Calculated properties

| Formula | Symmetry | System | Functional | Volume [Å³/atom] | measured |
|---|---|---|---|---|---|
| pyrite-type palladium diarsenide | - | - | r2SCAN | 18.3 | volume = 17.81 Å³/atom (diffraction) |
| triclinic AgAl27Sn14Te14 | P1 | - | HSEsol | 29.2 | - |
| trigonal InGa5Sb29 | P3m1 | - | r2SCAN+rVV10 | 29.9 | - |
| LaPt2B2C | I4/mmm | - | r2SCAN | 13.5 | - |
| rhombohedral Ni3CdInS2 | R-3m | - | r2SCANh | 16.0 | - |
| rhombohedral Zn4SeS3 | R3m | - | HSE06 | 20.7 | - |
| hexagonal Ru2Ir3B3 | P6_3/mmc | - | r2SCAN | 11.3 | - |
| monoclinic CuP15 | P2_1/c | no spin | r2SCAN | 22.1 | - |
| tetragonal W4Rh | P4/mmm | no spin | r2SCAN | 15.5 | - |
| orthorhombic Ni3Pt7B | Cmcm | - | r2SCAN | 13.7 | - |
| rhombohedral Gd12Mg3Al10Si6O48 | R-3 | - | r2SCAN | 11.3 | - |
| orthorhombic Ni6Pd2Hg2Zn5Al2 | Cmmm | - | r2SCAN | 13.3 | - |
| orthorhombic As2O5 (arsenic anhydride) | Pnma | - | r2SCAN | 12.0 | As2O5 (P212121): volume = 12.07 Å³/atom (diffraction) |
| orthorhombic Sr3PbSe4 | Cmmm | - | r2SCAN+rVV10 | 30.2 | - |
| hexagonal Tl4AlBr3Cl4 | P6_3 | - | r2SCAN+rVV10 | 31.6 | - |
| orthorhombic Ru2RhGe3 | P2_12_12_1 | - | r2SCAN | 14.4 | - |